Simulation summary

| Compound | Symmetry | System | Functional | Mean atomic volume [Å3/atom] | experiment |
|---|---|---|---|---|---|
| Cs2KYBr6 | Fm-3m | +2.4% biaxial strain in the (001) plane | DFT-HSE06 | 43.5 | - |
| Cu2ZnGeSTe3 | Cm | - | DFT-r2SCAN | 24.8 | - |
| MoPt2 | Immm | at 8 GPa | DFT-HSE06 | 14.5 | MoPt2 (Immm) at ambient pressure: volume = 14.77 Å³/atom (diffraction) |
| YAu2Ga2 | P4/nmm | - | SevenNet-0 (machine-learned potential) | 20.2 | - |